{"compound": "Ba₂RuN₂", "space_group": "I4/mmm, tetragonal", "method": "GGA-PBEsol", "calculated E_LUMO − E_HOMO [eV]": 0.000}
{"compound": "Ga6AlP2As5", "space_group": "Cm", "system": "Se substituting for P (next to 1 Al and 3 Ga), 1 in 6", "method": "LDA", "remark": "doubtful: it includes the strain energy of another functional's geometry", "substitution energy [eV]": 0.62}
{"compound": "ytterbium fluoride", "system": "(010) film, thickness ≈ 10 Å, H substituted for the outermost F", "method": "GGA-PBEsol", "remark": "4f levels left out", "valence band maximum below the vacuum level [eV]": 6.79}
{"compound": "ordered HfS₁.₅Te₀.₅", "system": "sheet", "method": "r²SCAN", "E_vac − E_CBM [eV]": 4.96}
{"compound": "germanium monosulfide", "space_group": "R3m, rhombohedral", "system": "(112̄0)-oriented surface, film 11.3 angstroms in thickness", "experiment": "GeS (Pnma): electron affinity = 4.11 eV (photoemission ionisation energy minus band gap)", "method": "PBEsol+SOC", "E_vac − E_CBM [eV]": 4.10}
{"compound": "IrRh2Zn", "space_group": "I-4m2", "method": "PET-OMAD-S (machine-learned potential)", "bulk elastic modulus [GPa]": 239}
{"compound": "Y₂AuAg₃", "space_group": "P4mm, tetragonal", "system": "point defect Sr_Y (next to 6 Ag and 4 Au), substituted fraction x = 1/8", "method": "r²SCAN", "substitution energy [eV]": 0.93}
{"compound": "Ga₂Al₂P₃Sb", "space_group": "P3m1, trigonal", "system": "point defect Ge_Al (next to 3 P and 1 Sb), x_Ge = 12.5%", "method": "r²SCAN", "remark": "doubtful: the moment doesn't fit the electron count, so bands are partly filled on this k-mesh", "total spin magnetic moment of the cell [μB]": 0.556, "maximum local spin moment [μB]": 0.089}
{"compound": "NbV3As4Te4", "space_group": "C2", "method": "HSE", "maximum local spin moment [μB]": 1.983}
{"compound": "Cr5Ir", "space_group": "P4/mmm", "method": "SOGGA", "remark": "doubtful: it includes the strain energy of another functional's geometry", "heat of formation [eV/atom]": 0.02}
{"compound": "SrYZn2Ga2", "space_group": "P-3m1", "system": "neutral Ga-on-Zn antisite, 24-atom cell, from the pure elements", "method": "r²SCAN", "E_f [eV]": -0.17}
{"compound": "MgInF₅", "space_group": "C2/c, monoclinic", "system": "neutral point defect Va_F (site 1 of 3), supercell size: 28 atoms", "method": "r2SCAN+rVV10", "calculated maximum gap around the Fermi energy [eV]": 3.367, "calculated E_LUMO − E_HOMO [eV]": 0.657}
{"compound": "La₆GaSb₂", "space_group": "P6̄2m, hexagonal", "method": "r²SCAN", "cell length a [Å]": 8.644, "c-axis lattice parameter [Å]": 4.485, "crystal density [g cm⁻³]": 6.561, "average distance from each atom to its closest neighbor [Å]": 3.246, "shortest interatomic distance d_min [Å]": 3.084}
{"compound": "6H-BaFeO3", "space_group": "P63/mmc", "system": "Ru substituting for Fe (site 2 of 2), 1 in 6", "method": "r²SCAN", "cell length a [Å]": 5.653, "c-axis lattice parameter [Å]": 13.80, "mean distance between the dopant and its 6 nearest neighbours [Å]": 1.962, "change in cell volume per atom [%]": 1.962}
{"compound": "PdAuAg", "space_group": "C2", "system": "(100) surface, 9.2 Å film", "method": "r2SCAN+SOC", "remark": "doubtful", "near-Fermi-level density of states (DOS, window half-width ≈ 0.2 eV) [states/eV per atom]": 0.343}
{"compound": "TiNbO4", "space_group": "Cm", "system": "neutral O vacancy (site 8 of 9), 36-atom cell", "method": "r2SCAN+rVV10", "near-Fermi-level density of states (DOS, window half-width ≈ 0.4 eV) [states/eV per atom]": 0.327}
{"compound": "Ge2Si3", "space_group": "C2/c", "system": "(001) surface, 9.3 Å film, hydrogen-capped", "method": "WC", "E_vac − E_CBM [eV]": 3.44}
{"compound": "Al₅NP₃As", "space_group": "Imm2, orthorhombic", "system": "(0 1 0)-oriented surface, film 7.5 angstroms in thickness", "method": "HSE", "E_vac − E_CBM [eV]": 3.88}
{"compound": "Pt₃Zn₂", "space_group": "R3̄m, rhombohedral", "system": "(101̄1)-oriented surface, film 4.8 angstroms in thickness", "method": "LDA", "remark": "doubtful: it includes the strain energy of another functional's geometry", "surface energy [J/m^2]": 2.38}
{"compound": "In4P3Sb", "space_group": "R3m", "system": "(11-20) surface, 4.3 Å film", "method": "SCAN+rVV10", "remark": "doubtful: it includes the strain energy of another functional's geometry", "surface energy [J/m^2]": 0.54}
{"compound": "Rh2Pt7", "space_group": "P-31m", "system": "(10-10) surface, 12.4 Å film", "method": "r²SCAN", "surface energy [J/m^2]": 2.20}
{"compound": "RuCoNi₂", "space_group": "R3̄m, rhombohedral", "system": "(112̄0)-oriented surface, film 5.1 angstroms in thickness", "method": "r²SCAN", "remark": "doubtful: it includes the strain energy of another functional's geometry", "surface energy [J/m^2]": 2.46}
{"compound": "ordered Si₀.₅Ge₀.₄Sn₀.₁", "space_group": "C2, monoclinic", "system": "point defect Sb_Sn, x_Sb = 25%", "method": "HSE", "calculated E_LUMO − E_HOMO [eV]": 0.000}
{"compound": "ordered Cd₀.₃₇₅Hg₀.₆₂₅Te", "space_group": "Cm, monoclinic", "system": "neutral point defect Va_Te (site 5 of 8), 32-site supercell, all Δμ = 0 relative to the elemental phases", "method": "SevenNet-0 (machine-learned potential)", "E_f [eV]": 1.52}